* MgPdHg (space group No. 164): r2SCAN calculated energy gap 0.00 eV
* Ni3GeAs5 (space group No. 31), pH: 7: a Pourbaix diagram (r²SCAN, with tabulated energies of ions and oxides) Gibbs free energy relative to the stable Pourbaix phases at 0 V and pH 7 0.06 eV per atom, atomic fraction lost to dissolution or gas evolution at pH 7 and 0 V (excluding O and H) 11 %, PBR based on oxygen-containing solid products (pH 7, 0 V) 0.0
* ZnTe (space group No. 215): PBE calculated energy gap 0.52 eV [experiment: ZnTe (F-43m): band gap = 2.39 eV (2 K)]
* WO3 (space group No. 99): HSE06 calculated minimum direct band gap 2.94 eV [experiment: WO3 (P21/c): smallest direct gap = 3.5 eV (direct optical gap, photoelectrochemical)]
* Cs2CoMoCl6 (space group No. 13): r²SCAN+U+rVV10 V/N 27.9 Å³ per atom
* (Se2S6)(I2) (space group No. 13): r²SCAN+D4 ρ 3.14 g/cm³
* NaH2Cl (space group No. 194): r2SCAN total magnetic moment per atom 0.00 μB/atom
* LiCuS (space group No. 70): r2SCAN ρ 3.40 g/cm³, energy relative to the most stable decomposition products 24 meV per atom, atomisation energy per atom 3.65 eV per atom
* ScOs2Ga5 (space group No. 139): r2SCAN ρ 10.12 g/cm³, energy relative to the most stable decomposition products 175 meV per atom, atomisation energy per atom 4.55 eV per atom, DOS at the Fermi level 0.37 per eV per atom
* MnFeF6 (space group P2/c): r²SCAN+U current spin polarization P (maximized over direction) 0.0 %, largest altermagnetic band splitting 0.00 eV, mean altermagnetic band splitting 0.000 eV, E(lowest non-altermagnetic order) − E(lowest altermagnetic order) -13.8 meV per magnetic atom
* LiLuOF2 (space group P21/c), gap: HSE06, wavelength: 589, thickness: 500: r²SCAN with independent particles and HSE06's gap, at long wavelengths long-wavelength refractive index (IPA) 1.65, independent-particle birefringence Δn in the long-wavelength limit 0.042
* Mn2O3 (space group C2/c): r²SCAN+U+rVV10 V/N 10.3 Å³ per atom [experiment: Mn2O3 (Ia-3): volume = 10.44 Å³/atom (diffraction)]
* KMn(CO3)F (space group No. 188): r²SCAN+U V/N 13.7 Å³ per atom
* NpNiSi (space group No. 62): r2SCAN site magnetic moment (max.) 3.44 μB, μ_0M_s 0.00 T, Fermi-level spin polarization magnitude 0.0 %, energy change from FM to the most stable non-FM ordering -19 meV per magnetic atom
* TiCl3 (space group No. 12): r²SCAN+rVV10 site magnetic moment (max.) 0.76 μB, μ_0M_s 0.13 T, energy change from FM to the most stable non-FM ordering 0.0 meV per magnetic atom
* Ca2ThMn4Ge4 (space group No. 139): r2SCAN ρ 6.18 g/cm³, energy relative to the most stable decomposition products 15 meV per atom, atomisation energy per atom 4.10 eV per atom, DOS at the Fermi level 0.30 per eV per atom
* Pa2VO6 (space group No. 15): r2SCAN ΔEf -3.54 eV per atom
* ZrFe5 (space group No. 216): r2SCAN site magnetic moment (max.) 3.13 μB, μ_0M_s 1.68 T, Fermi-level spin polarization magnitude 34 %, energy change from FM to the most stable non-FM ordering 218 meV per magnetic atom
* LiYNiSi (space group No. 216): r2SCAN V/N 14.9 Å³ per atom
* Pd2Au7P (space group No. 187): r2SCAN bulk elastic modulus 136 GPa
* La2CrMoO6 (space group No. 87): PBE total magnetic moment per atom 0.00 μB/atom
* Cr2TeS2 (space group No. 2): r2SCAN (remark: the magnetic order is undecided) total magnetic moment per atom 1.21 μB/atom
* WOCl3 (space group No. 113): an optimally tuned hybrid with spin-orbit coupling calculated energy gap 2.05 eV
* Pd2PtSn (space group No. 123): r2SCAN ρ 13.58 g/cm³, energy relative to the most stable decomposition products -3 meV per atom, atomisation energy per atom 4.77 eV per atom, DOS at the Fermi level 0.20 per eV per atom
* Na2WTcO6 (space group P21/c): r²SCAN+U ΔEf -2.10 eV per atom
* Li3Ru2ZnP3 (space group No. 129), nonmagnetic calculation: r2SCAN ρ 4.56 g/cm³, atomisation energy per atom 3.92 eV per atom, DOS at the Fermi level 0.169 per eV per atom
* FeBe2H6 (space group No. 136): the learned potential PET-OMATPES, at its own relaxed structure and not DFT's MLIP-relaxed volume 5.76 Å³ per atom, ML-potential energy of formation for structures optimised with the same potential 0.110 eV per atom, formation energy with respect to competing phases, with relaxations and energies from the same ML interatomic potential 186 meV per atom
* K2Mn4As3F (space group No. 119), transition: Curie: r²SCAN+rVV10 fit to orders, mean field mean-field TC from exchange constants fitted to the energies of magnetic configurations 1038 K
* MgBeSi (space group No. 194): r2SCAN ΔEf 0.01 eV per atom
* Hf2Fe3Co3B4 (space group No. 191): r2SCAN ρ 10.00 g/cm³, energy relative to the most stable decomposition products 238 meV per atom, atomisation energy per atom 5.88 eV per atom, DOS at the Fermi level 0.46 per eV per atom
* Mo2Ni3Ga2B2 (space group Cmmm): PBE total magnetic moment per atom 0.00 μB/atom
* LiCuNiF5 (space group C2/c): a study of an altermagnet's splitting in HSE06 (with r²SCAN+U's k-mesh correction) mean altermagnetic spin-splitting energy calculated with the HSE06 hybrid functional 0.042 eV